DFT results

r2SCAN+D3(BJ)-ATM run on Al2GaZr in I4/mmm, no. 139 finished: calculated band gap Eg = 0.00 eV
DFT (PBEsol) run on MoV4 in P-1, no. 2 finished: calculated band gap Eg = 0.00 eV
HISS run on Be2N3P in Cmc21, no. 36, +1.5% uniaxial strain parallel to [001] finished: calculated band gap Eg = 7.06 eV
HSE06 hybrid DFT run on CuLuO2 in P63/mmc, no. 194 finished: calculated band gap Eg = 3.91 eV
HSE06+D3(BJ) run on Ga3Ge3S2Sb3Se in P31m, no. 157 finished: calculated band gap Eg = 0.71 eV
HSE06 hybrid DFT run on ordered Zn0.25Hg0.75Te in R3m, no. 160 finished: calculated band gap Eg = 0.27 eV
LAK run on MgY2Cd in P4mm finished: calculated band gap Eg = 0.00 eV
EV93 run on ordered ZnS0.6Se0.2Te0.2 in Imm2, no. 44 finished: calculated band gap Eg = 1.70 eV
HSE06 hybrid DFT run on BaSrO4 in Cmmm finished: calculated band gap Eg = 4.24 eV
HSE06 hybrid DFT run on SrLa2S2F4 in I4/mmm, +0.5% biaxial strain in the (001) plane finished: calculated band gap Eg = 2.75 eV
PBEsol0 run on layered LiNbO2 finished: calculated band gap Eg = 3.05 eV
HSE06 hybrid DFT run on CdMn2O6Zr in R3, no. 146 finished: calculated band gap Eg = 2.09 eV
HSE06 hybrid DFT run on Ag2S2Sr in I41/amd, no. 141 finished: calculated band gap Eg = 3.10 eV
MS2 run on half-Heusler NiSbTi finished: calculated band gap Eg = 0.00 eV
HSE06+D3(BJ) run on P2S in P21/m, no. 11 finished: calculated band gap Eg = 0.87 eV
WC run on SrCuO2 in P4/mmm, on the lattice of SrAgO2 finished: calculated band gap Eg = 0.00 eV [experimental value: unstrained SrCuO2 (Cmcm): band gap = 1.42 eV (single crystal, 300 K, polarized absorption)]